DFT results

Ti$_3$Mo$_3$C$_2$O$_4$ [P$\bar{3}$m1, #164]; r2SCAN meta-GGA; mean atomic volume 10 Å3/atom
cesium manganese sulfide (Cs$_2$MnS$_2$) [Ibam, #72]; DFT (PBEsol) (remark: doubtful); electron effective mass m* 4.97 m_0
Lu2TiAlO6 [I4/m, No. 87]; MACE-MPA-0 (machine-learned potential); E$_f$ -3.3 eV atom⁻¹
potassium bromide [Pm$\bar{3}$m, #221], at 8 gigapascals; DFT (PBEsol) (remark: without LO-TO splitting); highest Γ-point phonon frequency 164 1/cm; vs experiment: KBr (Fm-3m): highest zone-centre phonon 115 cm⁻¹ (film, far-infrared transmission)
Be$_4$TeO$_7$ [F$\bar{4}$3m, #216], under biaxial strain of -0.5% in the (111) plane; HSE06@PBE; calculated lowest direct bandgap 3.352 eV
intermetallic Mn$_2$Ni$_4$InGa [R$\bar{3}$m, #166], under uniaxial strain of -3.6% in the [1$\bar{1}$00] direction; r2SCAN meta-GGA; calculated electronic band gap 0.0 eV
intermetallic Ta$_3$Re$_7$ [P3m1, #156]; r2SCAN meta-GGA; E$_f$ 0.1 eV atom⁻¹
intermetallic ZrSn$_2$ [Fddd, #70]; DFT (PBE); mean atomic volume 23 Å3/atom
MgGeO$_2$ [C2/m, #12]; rev-vdW-DF2; directionally averaged hole effective mass (harmonic mean) 0.691 m_0
MoSi4C5 [P3m1], +3% uniaxial strain along [0001]; GFN1-xTB (tight binding); mean atomic volume 12 Å3/atom
W$_3$MoS$_2$Se$_6$ [P3m1, #156], under uniaxial strain of -1% in the [1$\bar{1}$00] direction; PBE+D3(BJ); calculated electronic band gap 0.6 eV
W$_2$Mo$_2$Ge$_3$Si$_5$ [Pm, #6], under uniaxial strain of +3% in the [010] direction; DFT (PBEsol) (remark: doubtful: the average over energy may be far from the value at the Fermi level itself, and can even change the other way); density of states within about 0.4 eV of the Fermi energy 0.166 states/eV per atom
intermetallic MnZn [Pm$\bar{3}$m, #221]; r2SCAN meta-GGA (remark: not the ground state; doubtful); incompressibility 92 GPa
strontium zirconium tin oxide (Sr$_2$ZrSnO$_6$) [I4/m, #87]; DFT (PBE) (remark: doubtful: it includes the strain energy of another functional's geometry); E$_f$ -2.8 eV atom⁻¹
intermetallic CuGaCd [Pmmm, #47]; DFT (PBEsol); mean atomic volume 18 Å3/atom
tetranickel nitride [P$\bar{4}$3m, #215]; PET-OMat-S (machine-learned potential); C11 177.4 GPa; C12 177.6 GPa; C44 -2.08 GPa
Mo [Im-3m], at 20 GPa; PBE+rVV10L; density of states within about 0.2 eV of the Fermi energy 0.607 states/eV per atom; avg. Fermi velocity v$_F$ 8.385 10⁵ m/s
gold indium oxide (AuInO$_3$) [C2/c, #15]; DFT (PBE); average distance from the In site to its 4 nearest neighbors 2.182 Å
intermetallic TaNbRu$_2$ [P4/mmm, #123]; DFT (PBE); density of states within about 0.2 eV of the Fermi energy 0.899 states/eV per atom; G$_{VRH}$ 82.54 GPa; Hill Young's modulus E$_H$ 221.7 GPa; C11 393.8 GPa; C12 139.5 GPa; C13 180.4 GPa
T1-phase sodium metaniobate [Cmcm, #63]; WC (remark: doubtful: it includes the strain energy of another functional's geometry); total energy with respect to the R3c structure 8.65 meV per atom
pre-perovskite PbTiO3 [I4/m], +0.75% biaxial strain in the (001) plane; DFT (PBEsol); out-of-plane strain ε$_⊥$ for the (001) orientation -0.379 %
LiKH2O2 [#5]; PBE+D3(BJ); mean atomic volume 13 Å3/atom
intermetallic MgCd [P3m1, #156], under biaxial strain of +3% in the (0001) plane; WC (remark: doubtful: the k-mesh, or the interpolation on it, may be too coarse); density of states within about 0.2 eV of the Fermi energy 0.413 states/eV per atom
K$_2$HF [P4/mmm, #123], under biaxial strain of +3% in the (110) plane; r2SCAN meta-GGA (remark: without LO-TO splitting); highest Γ-point phonon frequency 658 1/cm
cobalt nickel fluoride (CoNiF$_6$) [P4$_2$nm, #102]; PBE+U; largest single-site spin moment (m$_{max}$) 1.830 Bohr magnetons
InGa3O6 [Cm], +3.6% biaxial strain in the (100) plane, other dimensions held; DFT (PBE); directionally averaged hole effective mass (harmonic mean) 5.046 m_0; mean biaxial stress (tension positive) 9.295 GPa
alpha-Al2O3 [R-3c]; WC; mean atomic volume 9 Å3/atom; vs experiment: volume 8.50 Å³/atom (diffraction)
ScGa2N3 [Imm2]; r2SCAN meta-GGA; incompressibility 175 GPa
zinc monoxide [P4$_2$/mnm, #136], under uniaxial strain of -1% in the [001] direction; DFT (PBEsol); calculated lowest direct bandgap 0.618 eV; vs experiment: unstrained ZnO (wurtzite, P63mc): band gap 3.35 eV (300 K, direct)
strontium gallium tantalate [P4/mbm, #127]; DFT-LDA (remark: doubtful: it includes the strain energy of another functional's geometry); E$_f$ -3.1 eV atom⁻¹
Sr$_3$NBi [Pm$\bar{3}$m, #221]; DFT (PBEsol); calculated lowest direct bandgap 0.225 eV; vs experiment: optical gap 0.89 eV (at an unstated temperature, by diffuse reflectance, on a powder)
CrW$_3$C$_2$N$_2$ [Fmm2, #42], under biaxial strain of +2.4% in the (001) plane; DFT (PBEsol); longest N–neighbour distance in the first coordination sphere 2.203 Å; out-of-plane strain ε$_⊥$ for the (001) orientation -1.259 %